In8P3As5 (space group P2) | GFN1-xTB (tight binding) | lowest optical phonon at the zone centre (negative if imaginary) 25.24 cm⁻¹
Zr2W2C3 (space group R3m) | DFT-PBEsol | formation energy -0.51 eV/atom
BaTiV2O8 (space group I-4m2) | DFT-HSE06 | computed smallest direct gap 2.949 eV
La2MnTi3O10 (space group I-4m2) | DFT-PBEsol | largest spin moment on one atom 4.365 μB
YGaN2 (space group R-3m) | DFT-PBE | computed band gap 1.54 eV
LaLuAl2O6 (space group R32), +1% isotropic strain within the (0001) plane | PBE+D3(BJ) | electron effective mass 0.95 m_e
Se (elemental selenium) (space group P3121) | MACE-MPA-0 (machine-learned potential) (remark: doubtful: it includes the strain energy of another functional's geometry) | energy relative to the C2/m structure -103.9 meV/atom
monoclinic indium(II) selenide (space group C2/m), +2.4% isotropic strain within the (001) plane | PBE+D3(BJ) | energy relative to the unstrained cell 6.219 meV/atom | mean in-plane stress, positive in tension 1.636 GPa
NaTl-type LiCd (space group Fd-3m) | DFT-PBEsol | density 5.485 g/cm³ | mean distance to the nearest neighbour 2.863 Å | lattice constant a 6.612 Å | mean distance from the Cd site to its 8 nearest neighbours 2.863 Å [experiment: a = 6.701 Å (NaTl type (B32))]
Hf2CN (space group P4/mmm) | DFT-PBE | density 13.14 g/cm³ | mean distance to the nearest neighbour 2.295 Å | lattice constant a 3.246 Å | lattice constant c 4.592 Å | mean distance from the Hf site to its 6 nearest neighbours 2.295 Å
SiO2 (silicon(IV) oxide) (space group Ima2), shear strain of +4.5% between the [001] and [100] directions | HSE06@PBE | computed band gap 7.34 eV [experiment: unstrained SiO2 (amorphous, fused silica): band gap = 9.0 eV (298 K)]
HfN (hafnium(III) nitride) (space group P63/mmc) | PET-MAD-S 1.6 (machine-learned potential) | lowest optical phonon at the zone centre (negative if imaginary) 131.8 cm⁻¹
In3GaP3As (space group R3m), +2% biaxial strain in the (0001) plane | DFT-PBE | energy relative to the unstrained cell 7.713 meV/atom | mean in-plane stress, positive in tension 2.314 GPa
orthorhombic zinc germanium dinitride, +1.5% isotropic strain within the (001) plane | DFT-PBEsol | volume 11.6 Å³/atom [experiment: unstrained ZnGeN2 (Pna21): volume = 11.40 Å³/atom (diffraction)]
Cd2Ta2O7 (space group Fd-3m), +3% biaxial strain in the (001) plane | CHGNet 0.3.0 (machine-learned potential) | energy relative to the unstrained cell 18.38 meV/atom | mean in-plane stress, positive in tension 7.206 GPa
MnBr2 (manganous bromide) (space group R-3m) | DFT (LDA) (remark: not the ground state) | bulk modulus 28 GPa [experiment: MnBr2 (P-3m1): bulk modulus = 18.7 GPa]
Sn2GeSi2 (space group R3m), +2% isotropic strain within the (0001) plane | DFT-PBEsol | density of states within about 0.2 eV of the Fermi level 0.046 states/eV per atom | energy relative to the unstrained cell 8.545 meV/atom | mean in-plane stress, positive in tension 2.606 GPa
CdSn3O4 (space group P4mm) | HSE06@PBE | computed smallest direct gap 1.905 eV
Hf2Ti3N5 (space group R-3m) | DFT-PBEsol | volume 10.2 Å³/atom
HfMo2CN2 (space group P3m1) | LAK | computed band gap 0.00 eV
AgCu3Ni2Sn2 (space group Pm), -1% isotropic strain within the (001) plane | DFT-PBEsol | lattice constant a 5.301 Å | lattice constant b 4.278 Å | lattice constant c 5.494 Å | density 9.761 g/cm³ | mean distance to the nearest neighbour 2.565 Å | shortest distance from Ni to its first shell of neighbours 2.581 Å
NbRu2IrO8 (space group Imm2) | DFT-PBEsol | volume 10.8 Å³/atom
3R-silver aluminium oxide, -3.6% strain along the [0001] axis, no transverse cell relaxation | DFT-PBEsol (remark: without LO-TO splitting) | highest zone-center phonon 761 cm-1 [experiment: unstrained AgAlO2 (3-layer polytype, R-3m): highest zone-centre phonon = 711 cm⁻¹ (powder, Raman)]
A15 vanadium-gallium | DFT (LDA) (remark: doubtful: it includes the strain energy of another functional's geometry) | energy relative to the P63/mmc structure -104.7 meV/atom
NbCoTe2, 2D slab, under an in-plane biaxial strain of -2% | DFT-PBE | computed band gap 0.00 eV
orthorhombic Ag3Sn, -1.2% isotropic strain within the (001) plane | DFT-PBEsol | volume 18.0 Å³/atom [experiment: unstrained Ag3Sn (Pmmn): volume = 18.49 Å³/atom (diffraction)]
HfTi2Nb3C5N (space group Cm), +6.75% shear strain between [001] and [010] | DFT-PBEsol | computed band gap 0.00 eV
HfZrSi2 (space group P21/m), +1% isotropic strain within the (001) plane | CHGNet 0.3.0 (machine-learned potential) | energy relative to the unstrained cell 1.367 meV/atom | mean in-plane stress, positive in tension 1.167 GPa
Cd6S5Se (space group P3m1), +1.6% biaxial strain in the (10-10) plane, other dimensions held | Stillinger-Weber (force field) | energy relative to the unstrained cell 5.795 meV/atom | mean in-plane stress, positive in tension 2.227 GPa
Ag3Cu3Sn2 (space group Pmm2) | PET-OMat-S (machine-learned potential) | formation energy 0.05 eV/atom
tetragonal dimanganese antimonide (space group P4/nmm), -1.6% isotropic strain within the (001) plane | SevenNet-l3i5 (machine-learned potential) | volume 16.1 Å³/atom [experiment: unstrained Mn2Sb (P4/nmm): volume = 18.17 Å³/atom (diffraction)]
CrFeNiCu (space group P4mm) | DFT-r2SCAN | computed band gap 0.00 eV